GFN1-xTB (tight binding) run on SnC₂Si₉ (No. 143) finished: volume = 18.2 Å³/atom
PBE run on Al₄Ru₈NbTaTi₂ (No. 139) finished: volume = 14.4 Å³/atom
PBEsol run on Ta3Pb (Pm-3n) finished: volume = 18.7 Å³/atom
PBEsol run on AgCo₃ (No. 221) finished: volume = 12.0 Å³/atom
PET-OMat-S+D3(BJ) (machine-learned potential) run on Al5P3As2 (R3m) finished: volume = 21.2 Å³/atom
PBE run on ZnCdSe₂ (No. 156) finished: volume = 26.6 Å³/atom
MACE-MPA-0 (machine-learned potential) run on HfSiN₂O (No. 8) finished: volume = 14.3 Å³/atom
PET-OMat-S (machine-learned potential) run on alpha-cristobalite silicon(IV) oxide (No. 92) finished: volume = 15.3 Å³/atom; vs lab value: volume = 14.40 Å³/atom (338 K, diffraction)
SevenNet-0 (machine-learned potential) run on Sc2O3 (R-3c) finished: volume = 11.9 Å³/atom; vs lab value: Sc2O3 (Ia-3): volume = 11.80 Å³/atom (diffraction)
r2SCAN+D3(BJ)-ATM run on Ga₄TeSeS₂ (No. 156) finished: volume = 24.6 Å³/atom
PBE run on GaCoZnMnN (No. 47) finished: volume = 12.1 Å³/atom
PBEsol+D3(BJ) run on CdZn2Se3 (Imm2) finished: volume = 23.9 Å³/atom
PBE run on alpha-titanium (No. 194) finished: volume = 17.4 Å³/atom; vs lab value: volume = 17.64 Å³/atom (diffraction)
PBEsol run on GaInAg₂Te₄ (No. 82) finished: volume = 31.4 Å³/atom
PBEsol run on Sc4InN5 (Immm) finished: volume = 11.5 Å³/atom
r2SCAN run on NaI (Fm-3m) finished: volume = 33.5 Å³/atom; vs lab value: volume = 33.90 Å³/atom (diffraction)
PET-OMAD-S (machine-learned potential) run on MoTaTiSi₆ (No. 3) finished: volume = 13.8 Å³/atom
LDA run on gadolinium monoantimonide (GdSb) (No. 225) finished: volume = 28.6 Å³/atom; vs lab value: volume = 30.04 Å³/atom (diffraction)
r2SCAN run on Cs2LiInCl6 (R-3m) finished: volume = 28.2 Å³/atom; vs lab value: volume = 28.02 Å³/atom (diffraction)
PBEsol run on K2Na3Cl5 (I4/mmm) finished: volume = 25.7 Å³/atom
PBE run on anatase hafnium(IV) oxide finished: volume = 14.4 Å³/atom; vs lab value: HfO2 (P21/c): volume = 11.53 Å³/atom (diffraction)
PET-MAD-S 1.6 (machine-learned potential) run on In₄AsN₃ (No. 215) finished: volume = 18.3 Å³/atom
PET-OMAD-S (machine-learned potential) run on elemental sulfur (S) (No. 221) finished: volume = 16.2 Å³/atom; vs lab value: S (Fddd): volume = 25.32 Å³/atom (diffraction)
r2SCAN run on W7Mo (P-4m2) finished: volume = 16.2 Å³/atom
PET-OMat-S (machine-learned potential) run on NbPS (Immm) finished: volume = 16.5 Å³/atom; vs lab value: volume = 16.08 Å³/atom (diffraction)
r2SCAN run on Ag2Sb2Te3Se (I4/mmm) finished: volume = 27.0 Å³/atom
PBE run on Al₃As₂Sb (No. 44) finished: volume = 25.6 Å³/atom
PET-OMAD-S (machine-learned potential) run on Zn₂Cd₃S₂Se₃ (No. 8) finished: volume = 24.3 Å³/atom
PBE run on RhRu (No. 166) finished: volume = 14.1 Å³/atom
SevenNet-0 (machine-learned potential) run on dinickel boride (Ni₂B) (No. 140) finished: volume = 8.8 Å³/atom; vs lab value: volume = 8.82 Å³/atom (diffraction)
PBEsol run on Cd₄S₃Se (No. 8) finished: volume = 25.6 Å³/atom
PBE run on Sc₂AgNaTe₃Se (No. 123) finished: volume = 25.6 Å³/atom